Calculated properties

formula, space group, system, method, remark, magnetic moment [μB/atom], expt.
alpha-ferric oxide, R-3c, 2.5 GPa, HLE17, doubtful: the result may owe much to the strain of another method's geometry, 1.98, "Fe2O3 (α (hematite), R-3c) at ambient pressure: saturation moment per atom 0.002 μB (in a saturating field, along perpendicular to [111], weak ferromagnetic moment of canted antiferromagnet)"
CrGeO3, Pmma, FM spin arrangement, MS-PBEl, -, 0.78, -
AcCuF6, R-3m, -, r2SCANh, not the ground state, 0.25, -
CoNi, Pmma, 20 GPa, PBEsol+SOC, -, 1.14, "CoNi (alloy, Fm-3m) at ambient pressure: saturation moment per atom 1.235 μB (magnetic induction)"
plutonium trichloride, -, ultrathin sheet, DFT-r2SCAN, -, 1.25, -
Fe3CoNi12, P4/mmm, -, DFT-HSE06, -, 1.38, -
Mn3WO6, R-3, -, DFT-r2SCAN, not the ground state, 1.50, -
Ir6CoNi, C2/m, all spins aligned parallel, SOGGA, -, 0.14, -
HgMnSSe, Cm, in the unit cell of HgZnSSe, DFT-r2SCAN, -, 1.25, -
W3VSe3Te5, P3m1, -, DFT-HSE06, -, 0.09, -
ZrV2Se6, P-31m, -, MS-PBEl, -, 0.25, -
Hf2TiCrN4, Imma, Imma order with 62% unlike pairs, SOGGA11, -, 0.12, -